{"formula": "C", "sg": "R-3m", "case": "-1% biaxial strain in the (0001) plane", "xc": "DFT-LDA", "remark": "without LO-TO splitting", "highest-frequency Γ mode without LO–TO splitting [cm^-1]": 1669, "measured": "unstrained C (diamond, Fd-3m): highest zone-centre phonon = 1332 cm⁻¹ (single crystal, T2g, Raman)"}
{"formula": "DyFe6Ge2Sn4", "sg": "#191", "xc": "GGA-PBE", "heat of formation [eV atom⁻¹]": -0.18}
{"formula": "rhombohedral AgBiSe2", "sg": "#166", "xc": "GLLB-SC", "calculated band-gap energy [eV]": 0.86, "measured": "AgBiSe2 (P-3m1): band gap = 0.6 eV (at an unstated temperature)"}
{"formula": "MgCd3Zn3Se7", "sg": "R3m", "xc": "DFT-LDA", "average volume per atom [Å³ per atom]": 24.9}
{"formula": "Ba3O9Sn2Zr", "sg": "#65", "case": "-0.75% biaxial strain in the (001) plane", "xc": "SevenNet-0 (machine-learned potential)", "strain energy [meV atom⁻¹]": 1.547, "average in-plane stress (tensile positive) [GPa]": -2.244}
{"formula": "B1 AlN", "case": "+1.6% biaxial strain in the (111) plane", "xc": "MEAM (force field)", "lowest optical-branch frequency at the BZ center (negative for an imaginary mode) [cm^-1]": 389.9}
{"formula": "MgPb5Se3Te3", "sg": "#156", "xc": "optB86b-vdW", "heat of formation [eV atom⁻¹]": -0.37}
{"formula": "NiSb2", "sg": "Pnnm", "case": "-0.5% biaxial strain in the (010) plane", "xc": "GGA-PBE", "density of states within about 0.2 eV of the Fermi energy [states/eV per atom]": 0.431, "strain energy [meV atom⁻¹]": 0.613, "average in-plane stress (tensile positive) [GPa]": -0.896}
{"formula": "AlB3N4", "sg": "#187", "xc": "PBE0", "calculated band-gap energy [eV]": 4.51}
{"formula": "fluorite O2Ti", "sg": "#225", "xc": "revTPSS", "remark": "doubtful: it includes the strain energy of another functional's geometry", "heat of formation [eV atom⁻¹]": -2.78, "measured": "O2Ti (P42/mnm): formation enthalpy = -943.9 kJ/mol (298 K, CODATA review of thermochemical data)"}
{"formula": "vacancy-ordered double perovskite Cs2SnCl6", "sg": "Fm-3m", "case": "+2.4% uniaxial strain along [001], other dimensions held", "xc": "GGA-PBEsol", "lowest optical-branch frequency at the BZ center (negative for an imaginary mode) [cm^-1]": 41.78, "average electronic part of the relative permittivity": 2.915, "directionally averaged long-wavelength refractive index": 1.707, "measured": "unstrained Cs2SnCl6 (Fm-3m): refractive index = 1.672 (powder, at 589 nm, grain immersion in white light)"}
{"formula": "wurtzite AlP", "sg": "P63mc", "xc": "GGA-PBE", "a [Å]": 3.890, "unit-cell edge length c [Å]": 6.386, "mass density [g/cm^3]": 2.299, "mean distance to the closest neighbouring atom [Å]": 2.384, "minimum nearest-neighbour distance for Al [Å]": 2.384, "measured": "AlP (cubic, F-43m): density = 2.4 g/cm³ (300 K)"}
{"formula": "Mn3Co3GaGe", "sg": "P4mm", "xc": "GGA-PBE", "remark": "doubtful: it includes the strain energy of another functional's geometry", "heat of formation [eV atom⁻¹]": -0.04}
{"formula": "Sn3SiGe4", "sg": "Amm2", "xc": "GGA-PBEsol", "calculated band-gap energy [eV]": 0.00}
{"formula": "CMoNTi", "sg": "#160", "xc": "PET-OMat-S (machine-learned potential)", "heat of formation [eV atom⁻¹]": -0.76}
{"formula": "In5N8Sc3", "sg": "#16", "xc": "SevenNet-l3i5 (machine-learned potential)", "B_0 [GPa]": 126}
{"formula": "CdMnSe2", "sg": "#6", "case": "+2% biaxial strain in the (100) plane", "xc": "DFT-LDA", "average volume per atom [Å³ per atom]": 25.6}
{"formula": "GeSe2", "case": "isolated sheet", "xc": "PBE+D3(BJ)", "lowest optical-branch frequency at the BZ center (negative for an imaginary mode) [cm^-1]": 99.03}
{"formula": "BaO3Ti", "sg": "#221", "case": "on the lattice of PbTiO3", "xc": "GGA-PBEsol", "B_0 [GPa]": 213, "measured": "unstrained BaO3Ti (cubic perovskite, Pm-3m): bulk modulus = 200 GPa"}
{"formula": "GeSnS2Se2", "case": "sheet, +2.4% uniaxial strain along a shortest lattice vector, other dimensions held", "xc": "DFT-LDA", "calculated lowest direct band-gap energy E_dir [eV]": 0.604}
{"formula": "GaIn3Pt2", "sg": "#115", "case": "at 1.5 GPa", "xc": "revPBE", "average volume per atom [Å³ per atom]": 21.9}
{"formula": "CsKOs4O12", "sg": "I-4m2", "xc": "r²SCAN", "density of states within about 0.4 eV of the Fermi energy [states/eV per atom]": 0.516}
{"formula": "Se2Zr", "case": "isolated sheet", "xc": "r²SCAN", "E_vac − E_CBM [eV]": 5.11}
{"formula": "CdHgTe3Zn", "sg": "#44", "case": "+3% biaxial strain in the (001) plane, other dimensions held", "xc": "r²SCAN", "hole effective mass (harmonic mean over directions) [mₑ]": 0.124, "average in-plane stress (tensile positive) [GPa]": 2.407}